First-principles data

According to PET-OMat-S (machine-learned potential), Rb3NbSeTe3 [No. 160] has a softest optical mode frequency at q = 0 (negative if unstable) of 31.28 cm-1.

According to HSE06, lanthanum monobismuthide [No. 123] (remark: doubtful) has a mean Fermi speed of 2.430 10⁵ m/s.

According to AM05, gamma′-trinickel aluminide [No. 221] ((001)-plane biaxial strain: +2%) has a total magnetic moment per atom of 0.16 μB per atom. Measurements on unstrained Ni3Al (Pm-3m) find a saturation moment per atom of 0.0563 μB (magnetization measurement).

According to PBEsol, SrMg2Pd [No. 63] has a formation enthalpy of -0.44 eV per atom.

At the r2SCAN level, HfNi6Ge6 [No. 191] ((0001)-plane biaxial strain: -0.75%) shows a density of states within about 0.4 eV of the Fermi energy of 0.552 states/eV per atom, an E_strained − E_unstrained of 1.449 meV/atom and a mean biaxial stress (tension positive) of -2.418 GPa.

According to HSE06+D3, C4H7N3Te2 [No. 14] (remark: doubtful: the cells may differ in a second way, such as a distortion that only some of them made, so their differences needn't come from the stated change) has a computed band gap Eg of 1.39 eV.

At the rVV10 level, Re2Pt2Se5Te3 [No. 156] shows a total magnetic moment per atom of 0.20 μB per atom.

According to PBEsol, Ru3OsTe4Se4 [No. 12] (uniaxial strain ∥ [100]: +0.75%) has an E_strained − E_unstrained of 0.446 meV/atom and a uniaxial stress (tension positive) of 0.976 GPa.

At the MACE-MPA-0 (machine-learned potential) level, metallic silver ((111) in-plane biaxial strain of +1.5%, no out-of-plane cell relaxation) shows an E_strained − E_unstrained of 4.496 meV/atom and a mean biaxial stress (tension positive) of 2.528 GPa.

At the r2SCAN level, baddeleyite-type TaNO shows an electron effective mass m* of 0.89 m0.

According to PBEsol, calcium ferrite-type CaAl2O4 [No. 62] (under 8 GPa) has an atomic volume of 9.1 Å3/atom. When CaAl2O4 (P21/c) at ambient pressure is measured, the volume is 12.76 Å³/atom (diffraction).

At the MS1 level, Ca2CrO4 [No. 139] (FM state) shows a density of states within about 0.4 eV of the Fermi energy of 0.289 states/eV per atom, a DOS spin polarization near EF of 99.77 % and a max. atomic spin moment ms of 1.897 μ_B.